Simulation summary

compound & symmetry & case & observed & functional & remark & result \\
\hline
fcc cobalt & - & - & C11 225 GPa (298 K), C12 160 GPa (298 K); Co (cubic close-packed (fcc), nanocrystalline, Fm-3m): ordered moment 1.8 μB (film, 21.6 nm, for Co, 300 K, SQUID magnetometry) & AM05 & - & density of states at the Fermi level 1.189 states/eV per atom; Fermi-surface average of v$_{F}$ 3.701 10⁵ m/s; spin polarization P close to the Fermi level -74.36 %; C11 320.2 GPa; C12 190.6 GPa; max. atomic spin moment m$_{s}$ 1.587 μB \\
V$_{2}$CO & R$\bar{3}$m & at 3 GPa & - & LDA & - & density of states at the Fermi level 0.492 states/eV per atom; Fermi-surface average of v$_{F}$ 4.496 10⁵ m/s \\
Gd2MnCoPb2 & P-4m2 & - & - & r²SCAN & - & density of states at the Fermi level 0.613 states/eV per atom; spin polarization P close to the Fermi level -50.42 %; max. atomic spin moment m$_{s}$ 7.074 μB \\
SbBPAs & R3m & - & - & PBEsol & - & density of states at the Fermi level 0.195 states/eV per atom; Fermi-surface average of v$_{F}$ 6.217 10⁵ m/s \\
PdNiSi & P63/mmc & - & - & rSCAN & - & density of states at the Fermi level 0.479 states/eV per atom \\
HfSeTe & P3m1 & at 2 GPa & - & r2SCAN+rVV10 & - & density of states at the Fermi level 0.079 states/eV per atom \\
Sn$_{2}$NiPdAg$_{4}$ & P$\bar{4}$m2 & +3% shear strain between [001] and [110] & - & PBE & doubtful & density of states at the Fermi level 0.453 states/eV per atom \\
ZrNbCN & P4/mmm & at 8 GPa & - & WC & - & density of states at the Fermi level 0.339 states/eV per atom; Fermi-surface average of v$_{F}$ 8.114 10⁵ m/s \\
NaS & F-43m & - & - & LDA & - & density of states at the Fermi level 3.553 states/eV per atom; Fermi-surface average of v$_{F}$ 1.246 10⁵ m/s \\
PbIn9 & C2 & on the lattice of PbSn9 & - & r²SCAN & doubtful & density of states at the Fermi level 0.479 states/eV per atom \\
antimony tetroxide (SbO$_{2}$) & Fm$\bar{3}$m & at 16 GPa & - & LAK & - & density of states at the Fermi level 0.412 states/eV per atom; Fermi-surface average of v$_{F}$ 4.365 10⁵ m/s \\
MoSiC$_{2}$ & P6$_{3}$mc & at 6 GPa & - & r²SCAN & - & density of states at the Fermi level 0.299 states/eV per atom \\